{"compound": "scandium silicide ScSi₂", "space_group": "P6/mmm", "method": "LDA", "cell volume per atom [Å^3/atom]": 16.1, "lab value": "volume 15.02 Å³/atom (diffraction)"}
{"compound": "sodium silver gold fluoride Na₂AgAuF₈", "space_group": "Fmmm", "method": "MS0", "cell volume per atom [Å^3/atom]": 13.5}
{"compound": "cadmium mercury sulfide Cd₂HgS₃", "space_group": "P-4m2", "method": "PBEsol", "cell volume per atom [Å^3/atom]": 24.9}
{"compound": "Bi3InS6", "space_group": "R3m", "system": "+1.5% biaxial strain in the (0001) plane", "method": "LDA", "cell volume per atom [Å^3/atom]": 23.8}
{"compound": "K3LuNb2O8", "space_group": "P-3m1", "method": "PBEsol", "cell volume per atom [Å^3/atom]": 17.0}
{"compound": "BeO", "space_group": "P63/m", "system": "at 1.5 GPa", "method": "r2SCAN", "cell volume per atom [Å^3/atom]": 8.1, "lab value": "BeO (P63mc) at ambient pressure: volume 6.90 Å³/atom (diffraction)"}
{"compound": "Hg₇S₅SeTe", "space_group": "R3m", "method": "MACE-MPA-0 (machine-learned potential)", "cell volume per atom [Å^3/atom]": 23.3}
{"compound": "Zn₂SSe", "space_group": "I-42d", "system": "-0.5% isotropic strain within the (110) plane", "method": "MACE-MPA-0 (machine-learned potential)", "cell volume per atom [Å^3/atom]": 21.8}
{"compound": "Mg₂SiSe₄", "space_group": "I-42m", "method": "r2SCAN", "cell volume per atom [Å^3/atom]": 27.1}
{"compound": "3R-TaSe2", "space_group": "R3m", "system": "at 6 GPa", "method": "vdW-DF-cx", "cell volume per atom [Å^3/atom]": 19.8, "lab value": "TaSe2 (P63/mmc) at ambient pressure: volume 21.67 Å³/atom (diffraction)"}
{"compound": "wurtzite BAs", "space_group": "P6₃mc", "method": "MS-B86bl", "cell volume per atom [Å^3/atom]": 13.9, "lab value": "BAs (F-43m): volume 13.63 Å³/atom (diffraction)"}
{"compound": "33R-SiC", "space_group": "R3m", "system": "+0.5% isotropic strain within the (11-20) plane", "method": "Tersoff (force field)", "cell volume per atom [Å^3/atom]": 9.9, "lab value": "unstrained SiC (P3m1): volume 10.34 Å³/atom (diffraction)"}